Computed values

formula  symmetry  functional  volume [Å³ per atom]  experiment
Ti₆BSi₂  P6̄2m  SevenNet-0 (machine-learned potential)  14.7  volume = 14.86 Å³/atom (diffraction)
Cu₃FeSi₄  R3  PET-MAD-S 1.6 (machine-learned potential)  12.0  -